## MoSTe (Cm), +1.5% axial strain in the [010] direction
r²SCAN+D3(BJ) results
volume: 22.2 Å³/atom

## In₄RhIr₃ (Im3̄m)
TM results
volume: 16.5 Å³/atom

## ordered Hf₀.₂₅Zr₀.₇₅Al (Cm)
r²SCAN results
volume: 19.4 Å³/atom

## Ti₂MgCaO₆ (R3)
rigid-ion Morse (force field) results
volume: 11.5 Å³/atom

## HP1-SiS₂, pressurized to 4 GPa
rVV10 results
volume: 20.2 Å³/atom
lab value: SiS2 (I-42d) at ambient pressure: volume = 21.34 Å³/atom (diffraction)

## TiBaN₂ (I4̄2d), pressurized to 10 GPa
r²SCAN results
volume: 15.6 Å³/atom

## As₂Se₃ (C2/m)
HSE06+D3(BJ) results
volume: 22.3 Å³/atom
lab value: volume = 23.13 Å³/atom (diffraction)

## Mn3Co5RuBi3 (Imm2)
MACE-MPA-0 (machine-learned potential) results
volume: 14.9 Å³/atom

## CaMnCl6 (C2)
rVV10 results
volume: 25.6 Å³/atom

## ordered Cs₀.₅Rb₀.₅VN₂ (F4̄3m)
GGA-PBEsol results
volume: 17.6 Å³/atom

## Ti₃O (Cmcm)
r²SCAN results
volume: 14.5 Å³/atom
lab value: Ti3O (P-31c): volume = 13.72 Å³/atom (diffraction)

## Mo₄ZrNb (F4̄3m)
HSE results
volume: 17.4 Å³/atom